crystal	space group	observed	method	result
monoclinic Bi2 Br1 Cu1 O4	C2/m	-	r2SCAN+rVV10	crystal density 7.90 g cm⁻³; decomposition energy ΔEd (compound minus competing phases) 49 meV per atom; E_coh 3.85 eV/atom
L12 Pt3Pb	Pm-3m	volume = 16.71 Å³/atom (diffraction)	r2SCAN meta-GGA	mean atomic volume 17.1 Å³/atom
orthorhombic mercury phosphide (HgP2)	Pna21	-	r2SCAN+rVV10	crystal density 6.39 g cm⁻³; decomposition energy ΔEd (compound minus competing phases) 3 meV per atom; E_coh 2.61 eV/atom
monoclinic lutetium magnesium tantalum nitride (LuMg2TaN4)	C2/c	-	r2SCAN meta-GGA	net magnetization 0.00 Bohr magnetons per atom